[r²SCAN+rVV10] BH6N (Cmc2_1): magnetic moment = 0.00 Bohr magnetons per atom
[r2SCAN meta-GGA] Ru2VIn (Fm-3m): calculated density = 10.32 g cm⁻³, energy relative to competing phases = 52 meV/atom, crystal binding energy relative to isolated atoms = 5.14 eV/atom, DOS at EF = 0.15 per eV per atom
[HSE06 hybrid DFT] RbGaSe2 (C2/c): calculated direct gap Eg^dir = 3.46 eV
[r2SCAN meta-GGA] Y3Ni2Ge3 (Cmcm), (010) surface, no spin: work function Φ = 2.91 eV
[the study of a defect in HSE06 (with r²SCAN's lattice and size correction)] CaO7Ti3 (Pnma), Al_Ca defect: donor level below the CBM (HSE06) = 0.97 eV, HSE06 trap depth of the deepest defect level, relative to the nearest band edge = 0.97 eV
[r2SCAN meta-GGA] Mg5Pt3 (C2/m): calculated density = 8.36 g cm⁻³, energy relative to competing phases = 42 meV/atom, crystal binding energy relative to isolated atoms = 3.95 eV/atom, DOS at EF = 0.31 per eV per atom
[r2SCAN meta-GGA] Fe13Ir3 (P4/mmm): highest magnetic moment on any atom = 2.99 μB, μ_0M_s = 2.27 T, absolute spin polarisation at the Fermi level = 19 %, energy by which FM order is favored over the best competing order = 111 meV per magnetic atom
[r²SCAN+rVV10, against HSE06's band edges] Ga4Sb2SnTe (I-42m), H_i defect: min(ET − EV, EC − ET) for the deepest defect level = 0.37 eV, donor transition level below the conduction band minimum = 0.37 eV, acceptor level above the VBM = 0.41 eV, H⁺ interstitial formation energy at the valence band edge = 1.30 eV
[r²SCAN, against HSE06's band edges] pyrite N2Pt, Ru_Pt defect: acceptor level above the VBM = 0.53 eV, min(ET − EV, EC − ET) for the deepest defect level = 1.16 eV
[r²SCAN+rVV10] Cd3W(H2PO3)8·4H2O (P1): compression modulus = 39 GPa
[r2SCAN meta-GGA] B4Cr2V (Immm), (112) surface plane: work function Φ = 4.84 eV
[r2SCAN meta-GGA] YCo3 (Cmcm): minimum swap energy ΔE_swap over pairs of unlike atoms = 1.88 eV
[a hybrid's calculation of manganese's light (HSE06 ΔSCF on r²SCAN+U's structure, scaled to measurement)] CaMg2F6 (C2/m): emission energy Eem of Mn²⁺ = 2.076 eV
[r²SCAN+rVV10] bulk Janus 2H-MoSSe, (10-13) surface plane (remark: may be polar): surface energy per unit area = 1.20 J/m²
[r2SCAN meta-GGA] LaYAu3 (Cmcm): calculated density = 11.17 g cm⁻³, energy relative to competing phases = 1 meV/atom, crystal binding energy relative to isolated atoms = 4.58 eV/atom, DOS at EF = 0.79 per eV per atom
[r2SCAN meta-GGA] Ba2Cu2Ga (R-3m): calculated density = 5.10 g cm⁻³, energy relative to competing phases = 29 meV/atom, crystal binding energy relative to isolated atoms = 3.13 eV/atom, DOS at EF = 0.57 per eV per atom
[r²SCAN+rVV10] Cd2Se3TeZn2 (C2), V_Cd⁰ defect: vacancy-induced Δμ_tot = 0.00 μB
[r2SCAN meta-GGA] O48Ru15Sr16 (P-1) (remark: the magnetic order is undecided): highest magnetic moment on any atom = 1.32 μB, μ_0M_s = 0.36 T, absolute spin polarisation at the Fermi level = 100 %, energy by which FM order is favored over the best competing order = -1 meV per magnetic atom
[r²SCAN+U] Ba7BiO36Ti20 (P1) (remark: the magnetic order is undecided): highest magnetic moment on any atom = 0.69 μB, μ_0M_s = 0.01 T
[the study of a defect in HSE06 (with r²SCAN's lattice and size correction)] BeP4Si2Zn (I-4), Se_i defect: donor level below the CBM (HSE06) = 1.49 eV, HSE06 trap depth of the deepest defect level, relative to the nearest band edge = 0.47 eV
[r2SCAN meta-GGA] HfIr2Mg (Fm-3m): calculated density = 15.25 g cm⁻³, energy relative to competing phases = -87 meV/atom, crystal binding energy relative to isolated atoms = 6.49 eV/atom, DOS at EF = 0.05 per eV per atom
[r²SCAN+rVV10] Hg3Se4Tl2 (C2/c), (001) surface plane: valence band maximum below the vacuum level = 5.11 eV
[r2SCAN meta-GGA] BaO4Sn3 (P-62c): calculated density = 5.93 g cm⁻³, energy relative to competing phases = 33 meV/atom, crystal binding energy relative to isolated atoms = 4.75 eV/atom
[r2SCAN meta-GGA] HfMnSi (Pnma), (201) surface plane: surface energy per unit area = 2.37 J/m²